formula, symmetry, system, functional, calculated energy gap [eV], lab value
CuAu-ordered In0.5Ga0.5P, -, (001) plane strained biaxially by +3%, RPBE, 0.70, unstrained In0.5Ga0.5P (phase not stated): band gap = 1.86 eV (lattice-matched to GaAs; varies with ordering)
CsRbCd2F6, "Fm-3m, #225", "uniaxial strain ∥ [111]: +2%, transverse dimensions constant", mBJ, 6.27, -
alpha-quartz silica, -, -, HSEsol, 7.57, "band gap = 9.0 eV (quartz, approximate)"
strontium lanthanum aluminate (SrLaAlO4), "I4mm, #107", -, PW91, 3.14, -
MoSe2, -, "sheet, on the lattice of MoS2", GGA-PBEsol, 1.39, -
cubic cesium silver antimony chloride, -, -, LAK, 1.94, -
ScGa2BN4, "P3m1, #156", -, SCAN, 2.51, -
Sc3Al2N5, R-3m, +2% biaxial strain in the (11-20) plane, GGA-PBE, 0.35, -
CdAl, Pm-3m, -, DFT-LDA, 0.00, -
AuCu3-type LaPb3, -, (001) plane strained biaxially by -2%, r²SCAN+SOC, 0.00, "unstrained LaPb3 (Cu3Au type, Pm-3m): band gap = 0 eV (a metal, no gap)"
Mn2P2S3Se3, "Cm, #8", "under biaxial strain of -1.5% in the (001) plane, other dimensions fixed", rev-vdW-DF2, 0.65, -
GeSiO4, Cmmm, "+3% biaxial strain in the (001) plane, other dimensions held", PBE0@PBE, 5.13, -
ordered Si0.5Ge0.5, "Ama2, #40", "uniaxial strain ∥ [010]: +2%, transverse dimensions constant", GGA-PBEsol, 0.27, "Si0.5Ge0.5 (alloy, amorphous): optical gap = 1.43 eV (film, hydrogenated a-Si,Ge:H, about 50 at.% Ge, magnetron sputtered, Tauc plot)"
Ti2CrSi6, "C222, #21", -, GGA-PBEsol, 0.00, -
BST50 (BaSrTi2O6), "P4mm, #99", -, HSE, 3.27, "BaSrTi2O6 (alloy, Pm-3m): band gap = 3.46 eV (film, optical absorption edge)"
ScPbSbBr2, "P-6m2, #187", -, WC, 0.61, -